Simulation summary

DFT-PBEsol predicts that Ga at the Sn position (Ga_{Sn}) in tetragonal SrMg₂SnSi (I4mm) (1 out of 5) has a density of states within about 0.4 eV of the Fermi level of 0.362 states/eV per atom.

DFT-HSE06 gives orthorhombic CaMg₂MnSe₄ (Fmmm) a calculated widest gap near the Fermi level of 2.212 eV, a calculated gap between filled and empty levels of 2.212 eV and a largest spin moment on one atom of 4.567 μB.

DFT-r2SCAN gives a (101) slab of tetragonal Hf₃Zn₂ (P4/mmm) (d_slab = 12.7 Å) a surface energy of 2.05 J/m2.

SevenNet-0 (machine-learned potential) predicts that cubic NbCoPb (F4̄3m) has a shear modulus (Hill average) of 26.31 GPa, a Young's modulus (Hill average) of 74.48 GPa, an elastic constant C11 of 224.9 GPa, an elastic constant C12 of 107.3 GPa, an elastic constant C44 of 14.31 GPa and a Poisson's ratio (Hill average) of 0.415.

PET-MAD-S 1.6 (machine-learned potential) predicts that a (110) slab of tetragonal ScZr₄N₅ (I4/m) (d_slab = 20.3 Å) has a surface energy of 2.41 J/m2.

DFT-r2SCAN predicts that a neutral Pd-site vacancy (V_{Pd}) in cubic ZrPtPdIn (F4̄3m) (supercell size: 32 atoms, reference: pure elements) has a formation energy of 0.85 eV.

DFT-PBEsol predicts that S substituting for F (site 1 of 2) in Li5HF4 (R-3m) (1 in 16) has a net spin moment of the cell of 1 μB and a largest spin moment on one atom of 0.415 μB.

DFT-r2SCAN predicts that orthorhombic LaNiGe₂ (Cmcm) has a volume of 19.3 Å³/atom.

DFT-PBEsol predicts that rhombohedral AgNCO (R3̄) has a formation energy of 0.33 eV/atom.

DFT-r2SCAN gives orthorhombic SrPd₂As₃P (Imm2) a formation energy of -0.54 eV/atom.

TASK predicts that a neutral Ti vacancy (11-fold site) in Ti2Fe3As2 (R3m) (28-atom cell) (remark: doubtful: the moment doesn't fit the electron count, so bands are partly filled on this k-mesh) has a net spin moment of the cell of 19.52 μB and a largest spin moment on one atom of 2.828 μB.

DFT (LDA) predicts that a sheet of 2H-VS2 (P63/mmc) (4 layers) has a magnetic moment of 0.00 μB/atom.

DFT-r2SCAN predicts that Ca at the Ba position (Ca_{Ba}) in orthorhombic BaYCuSe₃ (Cmcm) (1 out of 6) has a lattice constant a of 4.143 Å, a lattice constant b of 13.90 Å, a lattice constant c of 10.64 Å, a mean distance from the doped site to its 6 nearest neighbours of 3.177 Å and a change in volume per atom of -1.549 %.

HISS gives monoclinic zinc molybdate a calculated band gap of 4.41 eV. Experimentally, ZnMoO4 (P2/c) has a band gap of 3.17 eV (powder, diffuse reflectance).

DFT-PBEsol predicts that monoclinic Sc₃Ag₂Ga₄ (C2/m) has an elastic Debye temperature of 365.1 K.

DFT-PBEsol gives a (101̄0) slab of rhombohedral Ti₃W₃Al₂ (R32) (d_slab = 6.1 Å) a work function of 4.06 eV.

DFT-r2SCAN gives tetragonal La₂Zr₂O₅Te₂ (I4/mmm) an electron effective mass of 0.81 m_e.

DFT-PBEsol gives Sn substituting for Ga (site 2 of 2) in AgAuGa2Se4 (I-4) (12.5% Sn) a lattice constant a of 5.904 Å, a lattice constant c of 11.36 Å, a mean distance from the doped site to its 4 nearest neighbours of 2.684 Å and a change in volume per atom of 2.235 %.

rev-vdW-DF2 gives Se at the Sb position (Se_{Sb}) in rhombohedral SrCdSbBr (R3̄m) (1 out of 8) (remark: doubtful: the moment doesn't fit the electron count, so bands are partly filled on this k-mesh) a net spin moment of the cell of 0.592 μB and a largest spin moment on one atom of 0.035 μB.

GFN1-xTB (tight binding) gives monoclinic Ga₃Al₂P₄As (Cm) a volume of 22.3 Å³/atom.

DFT (LDA) predicts that the (110) surface of NbRhSb (F-43m) (10.9 Å film) has a density of states within about 0.2 eV of the Fermi level of 0.865 states/eV per atom and a largest spin moment on one atom of 0.020 μB.

DFT-PBEsol predicts that Sn at the Nb position (Sn_{Nb}) (site 2 of 2) in hexagonal NbVN₂ (P6̄m2) (1 out of 12) has a substitution energy of 5.58 eV.

DFT-PBEsol gives Er at the Hf position (Er_{Hf}) in trigonal hafnium diboride (P3̄m1) (1 out of 18) a lattice constant a of 3.133 Å, a lattice constant c of 3.460 Å, a mean distance from the doped site to its 12 nearest neighbours of 2.518 Å and a change in volume per atom of 0.716 %.

DFT-HSE06 predicts that a (010) slab of monoclinic Au₆Ag₂In (C2/m) (d_slab = 4.2 Å) (remark: doubtful) has a density of states within about 0.2 eV of the Fermi level of 0.263 states/eV per atom.